Simulation summary

Within r2SCAN+rVV10, the (201) AlIn2PS3 surface (Cm) (remark: may be polar) is found to have an E_surf of 0.58 J/m2.
Within HSE06, silver diphosphide (AgP2) (P2_1/c) is found to have an atomic volume of 19.0 Å^3/atom. Measurements on it find a volume of 18.76 Å³/atom (diffraction).
Within the RPA on the volume (on r2SCAN's orbitals), ThGeSe (I4/mmm) is found to have a V0 (RPA) of 23.82 Å^3/atom.
Within revTPSS, fcc gold is found to have an atomic volume of 17.0 Å^3/atom. In the lab, Au (Fm-3m) shows a volume of 16.96 Å³/atom (diffraction).